DFT results

| crystal | symmetry | system | functional | remark | theoretical minimum direct band gap [eV] | expt. |
|---|---|---|---|---|---|---|
| LiPF₆ | R3̄, No. 148 | - | PBEsol | - | 7.830 | - |
| LiH | Fm3̄m, No. 225 | - | GW (G0W0@LDA) | - | 4.617 | - |
| rocksalt NaF | - | [110] axis strained uniaxially by -1% | PBE0@PBE | - | 9.279 | unstrained NaF (NaCl structure, Fm-3m): band gap = 11.6 eV |
| wurtzite GaN | P6₃mc, No. 186 | at 6 gigapascals | GW (G0W0@PBE) | - | 3.306 | GaN (hexagonal, P63mc) at ambient pressure: band gap = 3.4 eV |
| GeSiC2 | P-6m2 | -2% uniaxial strain along [1-100] | HSE06 | - | 2.342 | - |
| Ga2AlNAs2 | I-4m2 | +2% biaxial strain in the (001) plane | PBE+D4 | - | 0.149 | - |
| wurtzite BP | - | at 1.5 gigapascals | HSE06 | - | 3.635 | BP (F-43m): smallest direct gap = 4.25 eV (film, photo- and electroreflectance) |
| tetragonal TiPbO₃ | - | - | HSE06 | - | 3.957 | - |
| B₂NP | P4̄m2, No. 115 | [001] axis strained uniaxially by +0.5% | LDA | - | 0.449 | - |
| GaBAs2 | P-4m2 | - | LAK | - | 1.143 | - |
| LiBSiO4 | I-4 | +1.6% biaxial strain in the (001) plane, other dimensions held | HSE06@PBE | - | 8.727 | - |
| cubic Li₃Sb | - | ε = -2.25% along [111], all other strain components zero | SCAN | - | 2.768 | Li3Sb (Fm-3m): smallest direct gap = 3.1 eV (film, optical) |
| wurtzite MgTe | P63mc | - | PBEsol | - | 2.385 | band gap = 3.49 eV (β, wurtzite, direct) |
| geikielite (TiMgO₃) | - | - | PBEsol | - | 3.609 | band gap = 3.7 eV (geikielite) |
| zincblende AlAs | F4̄3m, No. 216 | [110] axis strained uniaxially by -1.2% | GW (G0W0@PBEsol) | - | 2.853 | unstrained AlAs (zincblende, F-43m): smallest direct gap = 2.95 eV (300 K) |
| Al₂MgO₄ spinel | - | -3% isotropic strain within the (001) plane | TPSS | - | 5.582 | - |
| wurtzite ZnO | - | - | GW (G0W0@PBE) | - | 2.041 | band gap = 3.37 eV (powder, 10 K, photoluminescence) |
| KF | Fm-3m | - | HSE06@PBE | - | 8.447 | band gap = 10.7 eV (rocksalt) |
| 3R-CuLaO₂ | - | - | MS2 | - | 2.671 | - |
| B₂NAs | P4̄m2, No. 115 | [110] axis strained uniaxially by +1.5% | HSE06 | - | 0.696 | - |
| ZB GaAs | - | [110] axis strained uniaxially by -1% | GW (G0W0@PBEsol) | - | 1.293 | unstrained GaAs (F-43m): band gap = 1.43 eV (bulk) |
| ordered Sc₀.₅Al₀.₅N | R3m, No. 160 | keeping the GaAlN₂ lattice | GLLB-SC | - | 5.655 | - |
| zincblende GaP | - | keeping the AlP lattice | HSE06@PBE | - | 2.635 | unstrained GaP (F-43m): smallest direct gap = 2.78 eV (298 K, at zone centre) |
| rocksalt CaS | Fm3̄m, No. 225 | +1.5% biaxial strain parallel to (001), zero out-of-plane strain | PBE0 | - | 5.246 | unstrained CaS (NaCl structure, Fm-3m): smallest direct gap = 5.34 eV (2 K, at X) |
| Ga₃P₂N | I4̄m2, No. 119 | - | HSE06@PBE | - | 1.096 | - |
| half-Heusler CoZrSb | - | - | r2SCAN0 | - | 3.418 | - |
| ordered Si₀.₅Sn₀.₅ | P6₃mc, No. 186 | +2.25% biaxial strain parallel to (0001), zero out-of-plane strain | r2SCAN | doubtful: the gap is so narrow that the bands may be crossed or inverted | 0.136 | - |
| Cd₂CaSb₂ | P3̄m1, No. 164 | - | PBE+D3(BJ) | - | 0.374 | - |
| ZnBeS₂ | P4̄m2, No. 115 | ε = +1% along [100], all other strain components zero | PW91 | - | 3.166 | - |
| Mg₂BaAs₂ | P3̄m1, No. 164 | keeping the BaMg₂Sb₂ lattice | SCAN | - | 1.303 | - |
| chalcopyrite ZnGeAs2 | I-42d | - | HSE06@PBE | - | 0.918 | band gap = 1.15 eV |
| rutile SnO₂ | P4₂/mnm, No. 136 | at 3 gigapascals | PBE | - | 1.113 | SnO2 (P42/mnm) at ambient pressure: band gap = 3.5 eV (approximate) |